Calculated properties

Pd2AlSn3 in Pn-3m by PET-OMat-S (machine-learned potential) => heat of formation -0.40 eV/atom
N3Ru2Zr in P4/mmm, no. 123 by r²SCAN+rVV10 => mean density of states in a window of roughly ±0.4 eV centred on EF 0.624 states/eV per atom, spin polarisation of the electronic states near the Fermi level -43.70 %, maximum spin magnetic moment on a single atom 1.084 Bohr magnetons
Ba3NbSe9SrTa in P3m1, no. 156 by DFT-r2SCAN => conduction-band effective mass 0.31 m₀
Ag2Cl6SnSr in R3, no. 146 by MACE-MPA-0 (machine-learned potential) => volume per atom 28.8 Å³/atom
KRb3Pt2H4 in P-4m2 by DFT-PBEsol => heat of formation -0.27 eV/atom
BeSeO4 in I-4 by TASK (remark: doubtful) => directional harmonic mean hole mass ⟨1/mh*⟩⁻¹ 3.396 m₀
BrNaO6Ra2 in Fm-3m, no. 225, -1.5% biaxial strain in the (001) plane by optB88-vdW (remark: without LO-TO splitting) => highest Γ-point phonon frequency 587 cm⁻¹
Al5PtTi in P4/mmm, no. 123 by SevenNet-0 (machine-learned potential) => elastic tensor component C44 20.33 GPa, Poisson's ratio (Voigt–Reuss–Hill average) 0.418, longitudinal wave speed cL in a polycrystal 4.985 km/s, aggregate shear-wave velocity VS 1.874 km/s, Debye temperature (elastic) 248.4 K
As5GaIn4 in Cm, no. 8 by PET-MAD-S 1.6 (machine-learned potential) => Hill-averaged shear modulus GH 27.64 GPa, Young's modulus (Voigt–Reuss–Hill average) 71.23 GPa, Poisson's ratio (Voigt–Reuss–Hill average) 0.289, calculated Vickers hardness (empirical relation) 4.173 GPa, longitudinal wave speed cL in a polycrystal 4.109 km/s, aggregate shear-wave velocity VS 2.240 km/s
Al3NP2 in P-4m2, no. 115 by PET-MAD-S 1.6 (machine-learned potential) => wavenumber of the lowest-lying optical phonon at the Brillouin zone centre (negative if imaginary) 104.7 cm⁻¹, average lattice thermal conductivity at room temperature 33.66 W/(m·K), κ_lat ⊥ c at room temperature 38.25 W/(m·K), phonon thermal conductivity along the c-axis at room temperature 24.50 W/(m·K), directionally averaged lattice thermal conductivity at room temperature without isotope scattering 33.67 W/(m·K)
B1 OSr, -0.8% biaxial strain in the (001) plane by DFT-PBEsol => E_strain 1.611 meV atom⁻¹, average in-plane stress (tensile positive) -1.763 GPa
MgCdSe2 in P-4m2, -2.4% biaxial strain in the (001) plane by DFT-r2SCAN => calculated Eg (direct) 2.029 eV
In3Ti in I4/mmm, no. 139 by r²SCAN+D3(BJ) => volume per atom 20.6 Å³/atom
HgS2Te4Zn5 in P3m1, no. 156 by DFT-PBEsol => heat of formation -0.41 eV/atom
Na2SnZrS4 in P2/m by DFT-PBEsol => Hill-averaged shear modulus GH 29.93 GPa, Young's modulus (Voigt–Reuss–Hill average) 73.50 GPa, Poisson's ratio (Voigt–Reuss–Hill average) 0.228, longitudinal wave speed cL in a polycrystal 4.775 km/s, aggregate shear-wave velocity VS 2.835 km/s, Debye temperature (elastic) 336.6 K
Ga5RhSc in P4/mmm, no. 123 by DFT-r2SCAN => volume per atom 16.8 Å³/atom
Cs2PbSb2 in Ibam by DFT-HSE06 => heat of formation -0.36 eV/atom
epsilon-Cu3Sn in Pmmn, -2.4% biaxial strain in the (010) plane by DFT-PBEsol => wavenumber of the lowest-lying optical phonon at the Brillouin zone centre (negative if imaginary) 97.05 cm⁻¹
GaNTi2 in R-3m, no. 166 by DFT-r2SCAN => mean density of states in a window of roughly ±0.2 eV centred on EF 0.404 states/eV per atom, mean Fermi speed 3.562 10⁵ m/s
Ag3Al in Pmm2, on the lattice of Ag3In by DFT-PBEsol (remark: doubtful: the k-mesh, or the interpolation on it, may be too coarse) => mean density of states in a window of roughly ±0.2 eV centred on EF 0.310 states/eV per atom
zinc blende SZn, +1% uniaxial strain along [001] by DFT-PBEsol => volume per atom 19.3 Å³/atom [measured: unstrained SZn (F-43m): volume = 19.84 Å³/atom (diffraction)]
LuO6TaZr in P42nm, no. 102 by HSE06+BSE (remark: doubtful) => lowest direct exciton binding energy 0.527 eV, real part of the complex refractive index at 589 nm with excitonic effects 2.244
Ta2Sn2S7Se in P3m1, +1.5% uniaxial strain along [11-20] by r²SCAN+SOC => mean density of states in a window of roughly ±0.4 eV centred on EF 0.312 states/eV per atom
C4GePb5 in I-4m2, no. 119 by DFT-PBEsol => wavenumber of the lowest-lying optical phonon at the Brillouin zone centre (negative if imaginary) 27.61 cm⁻¹